First-principles data

According to DFT (r2SCAN), rhombohedral CrPbRu2 (R-3m) has a formation energy of 0.22 eV/atom.

According to DFT (PBEsol), orthorhombic Ag2HgS2SnTe2 (Fmm2) has an elastic Debye temperature of 153.2 K.

According to DFT (PBEsol), tetragonal GePdZr2 (P4/mmm) has a volume of 17.8 Å³/atom.

According to DFT (PBEsol), L12 AlPt3 (-0.75% [111] uniaxial strain) has a calculated band gap of 0.00 eV.

At the DFT (r2SCAN) level, cubic Co4RhZr (F-43m) shows a volume of 12.9 Å³/atom.

According to optB88-vdW, hexagonal N2VY (P63/mmc) has a volume of 11.3 Å³/atom.

At the WC level, rhombohedral Bi2Cs3Li3 (R-3m) (remark: doubtful) shows a hole mass (harmonic mean over directions) of 1.117 m_e.

According to DFT (r2SCAN), orthorhombic GeSi6Sn (Pmm2) (sheared by +3% between the [010] and [001] axes) has an energy relative to the unstrained cell of 4.299 meV/atom and a shear stress of 2.083 GPa.

According to hybrid DFT (HSE06), monoclinic AlInSe3 (Cc) has a calculated band gap of 2.11 eV.

At the DFT (LDA) level, orthorhombic AlHg2KS4 (I222) (P = 1.5 GPa) shows a volume of 22.7 Å³/atom.

At the PBEsol+DMFT level, A15 AuTi3 shows a largest lasting moment of a d shell in the paramagnet of 0.197 μB, a largest instantaneous moment of a d shell of 1.665 μB and a mass enhancement of the quasiparticles of 1.225.

According to MACE-MPA-0 (machine-learned potential), RbTlSiSe3 (P1) (remark: doubtful) has an energy of mixing from Tl2SiSe3 and Rb2SiSe3 in the P-1 structure of -7.077 meV/atom.

At the PET-OMat-S (machine-learned potential) level, V3Mo2 (R-3m) (-2.25% uniaxial strain along [0001], other dimensions held) shows a lowest optical phonon at the zone centre (negative if imaginary) of 204.4 cm⁻¹.

At the PET-OMAD-S (machine-learned potential) level, tetragonal In3Ti (I4/mmm) shows a shear modulus (Hill average) of 43.99 GPa, a Young's modulus (Hill average) of 112.0 GPa, an elastic constant C11 of 133.4 GPa, an elastic constant C12 of 80.53 GPa, an elastic constant C13 of 41.69 GPa and an elastic constant C33 of 147.0 GPa.

As measured, Si (Fd-3m) at ambient pressure has a volume of 20.02 Å³/atom (298 K, diffraction). At the PET-OMAD-S (machine-learned potential) level, monoclinic silicon (P21/m) (P = 4 GPa) shows a volume of 19.7 Å³/atom.

At the PBEsol+DMFT level, LaMnSbO6 (P312) (-2% biaxial strain in the (10-10) plane) shows a largest lasting moment of a d shell in the paramagnet of 2.961 μB and a largest instantaneous moment of a d shell of 3.160 μB.